{"formula": "titanium dioxide", "sg": "Fd-3m", "xc": "DFT-r2SCAN", "volume [Å³/atom]": 24.2, "measured": "TiO2 (P42/mnm): volume = 10.38 Å³/atom (diffraction)"}
{"formula": "Ga2AlPAs2", "sg": "Cm", "xc": "GFN1-xTB (tight binding)", "remark": "without LO-TO splitting", "highest Γ-point phonon frequency [cm-1]": 385}
{"formula": "L10 PdFe", "sg": "P4/mmm", "xc": "DFT (LDA)", "D(E) averaged from about 0.2 eV below to about 0.2 eV above E_F [states/eV per atom]": 0.638, "average electron speed at the Fermi level [10⁵ m/s]": 4.667, "spin polarisation near the Fermi level [%]": -52.72, "maximum local spin moment [μB]": 2.726, "measured": "ordered moment = 3.01 μB (for Fe, extrapolated from room temperature to 0 K, by neutron diffraction)"}
{"formula": "ordered MoS1.5Se0.5", "case": "two-dimensional (2D) nanosheet", "xc": "vdW-DF-cx", "remark": "doubtful", "ionization potential [eV]": 5.67}
{"formula": "hafnium zirconium vanadium telluride HfZr2VTe8", "sg": "P3m1", "xc": "rev-vdW-DF2", "D(E) averaged from about 0.4 eV below to about 0.4 eV above E_F [states/eV per atom]": 0.477, "spin polarisation near the Fermi level [%]": 35.63, "maximum local spin moment [μB]": 1.458}
{"formula": "germanium carbide", "sg": "P6_3/mmc", "case": "starting prototype: NiAs", "xc": "DFT (LDA)", "remark": "doubtful: it includes the strain energy of another functional's geometry", "structural energy difference relative to the P63/mmc form [meV per atom]": 408.3}
{"formula": "sodium copper oxide NaCuO", "sg": "I4/mmm", "case": "(001) in-plane biaxial strain of +2%", "xc": "DFT-PBEsol", "electron effective mass [mₑ]": 0.58}
{"formula": "iron cobalt lead silicide Fe2Co4PbSi", "sg": "R-3m", "xc": "PW91", "net magnetization [μ_B/atom]": 1.18}
{"formula": "Li-Mg-Pt compound LiMgPt4", "sg": "P-6", "xc": "DFT-PBEsol", "D(E) averaged from about 0.2 eV below to about 0.2 eV above E_F [states/eV per atom]": 0.469}
{"formula": "BaSrLaRuO6", "sg": "R3", "xc": "HSE06@PBE", "net magnetization [μ_B/atom]": 0.30}
{"formula": "strontium lanthanum niobium oxide Sr2LaNbO6", "sg": "P4/mmm", "xc": "MS2", "remark": "doubtful: it includes the strain energy of another functional's geometry", "formation enthalpy [eV per atom]": -2.79}
{"formula": "ordered In0.5Ga0.25Al0.25N", "sg": "Pm", "case": "uniaxial strain ∥ [010]: +1%", "xc": "GLLB-SC", "reciprocal of the direction-averaged inverse hole effective mass [mₑ]": 0.480}
{"formula": "potassium gold arsenide K2AuAs", "sg": "Cmcm", "case": "(001) in-plane biaxial strain of +1%", "xc": "DFT-PBEsol", "min. optical phonon freq. at Γ (imag. as negative) [cm-1]": 43.61}
{"formula": "ordered W0.5Mo0.5Se2", "sg": "C2/m", "xc": "PBE+D3(BJ)", "reciprocal of the direction-averaged inverse hole effective mass [mₑ]": 0.914}
{"formula": "ordered CsBa1.5Sr1.5", "sg": "R3m", "case": "uniaxial strain ∥ [0001]: -2%", "xc": "PBE+D4", "D(E) averaged from about 0.2 eV below to about 0.2 eV above E_F [states/eV per atom]": 1.653}
{"formula": "L10 TiGa", "case": "uniaxial strain ∥ [001]: -2.4%", "xc": "DFT-PBE", "D(E) averaged from about 0.2 eV below to about 0.2 eV above E_F [states/eV per atom]": 0.746, "average electron speed at the Fermi level [10⁵ m/s]": 4.130, "ΔE vs. the undeformed cell [meV per atom]": 3.914, "tension-positive uniaxial stress [GPa]": -2.734}
{"formula": "antimony telluride", "sg": "R-3m", "case": "(0001) plane strained biaxially by +2%, remaining dimensions unchanged", "xc": "PBEsol+D3", "ΔE vs. the undeformed cell [meV per atom]": 7.659, "mean in-plane stress σ_∥ (positive = tensile) [GPa]": 2.085}
{"formula": "scandium aluminum nitride Sc2AlN3", "sg": "P-3m1", "case": "at 3 GPa", "xc": "DFT-PBE", "unit-cell edge length a [Å]": 3.091, "lattice parameter c [Å]": 7.519, "density ρ [g cm⁻³]": 4.242, "average nearest-neighbor distance [Å]": 2.164, "⟨d_NN⟩ (Al site, 6-fold coordination) [Å]": 2.110}
{"formula": "CdZn2Ga2O6", "sg": "R3m", "xc": "SevenNet-0 (machine-learned potential)", "bulk modulus B [GPa]": 144}
{"formula": "Mg5ZnO6", "sg": "P31m", "xc": "HSE06@PBE", "calculated VBM–CBM gap [eV]": 4.56}
{"formula": "Pt-Ti compound PtTi2", "sg": "Immm", "xc": "DFT-PBEsol", "formation enthalpy [eV per atom]": -0.31}
{"formula": "Pr2TiAlO6", "sg": "R-3", "case": "+1% uniaxial strain along [0001], other dimensions held", "xc": "DFT-PBE", "maximum local spin moment [μB]": 2.137}
{"formula": "ordered LaGa0.5Al0.5O3", "sg": "P4/mmm", "xc": "DFT-PBE", "volume [Å³/atom]": 11.6}
{"formula": "tetragonal SrTiO3", "sg": "I4/mcm", "case": "+1.5% uniaxial strain along [001]", "xc": "PET-OMat-S (machine-learned potential)", "volume [Å³/atom]": 12.3, "measured": "unstrained SrTiO3 (I4/mcm): volume = 11.84 Å³/atom (diffraction)"}
{"formula": "ordered PtGe0.5Si0.5", "sg": "Pmm2", "case": "using the Ni2GeSi cell parameters", "xc": "DFT-PBEsol", "calculated VBM–CBM gap [eV]": 0.00}
{"formula": "Sr2YSbO6", "sg": "Fm-3m", "xc": "DFT-PBE", "reciprocal of the direction-averaged inverse hole effective mass [mₑ]": 1.354}
{"formula": "hedenbergite (CaFeSi2O6)", "case": "uniaxial strain ∥ [001]: -0.75%", "xc": "PET-OMat-S (machine-learned potential)", "ΔE vs. the undeformed cell [meV per atom]": 0.254, "tension-positive uniaxial stress [GPa]": -0.921}
{"formula": "lutetium niobate", "sg": "P-4m2", "case": "at 4 GPa", "xc": "DFT-PBEsol", "volume [Å³/atom]": 10.8}
{"formula": "Mo2TiN3", "sg": "P-6m2", "xc": "DFT (LDA)", "D(E) averaged from about 0.2 eV below to about 0.2 eV above E_F [states/eV per atom]": 0.369}
{"formula": "beryllium mercury zinc telluride BeHgZn2Te4", "sg": "C2", "case": "(001) plane strained biaxially by +2.4%, remaining dimensions unchanged", "xc": "PBE+D3(BJ)", "reciprocal of the direction-averaged inverse hole effective mass [mₑ]": 0.181, "ΔE vs. the undeformed cell [meV per atom]": 11.81, "mean in-plane stress σ_∥ (positive = tensile) [GPa]": 2.431}
{"formula": "titanium oxyfluoride", "sg": "P4/mmm", "xc": "DFT-PBE", "remark": "doubtful", "electron effective mass [mₑ]": 1.49}
{"formula": "Mg-V compound Mg7V", "sg": "Fm-3m", "xc": "r²SCAN+rVV10", "remark": "not the ground state", "calculated VBM–CBM gap [eV]": 0.00}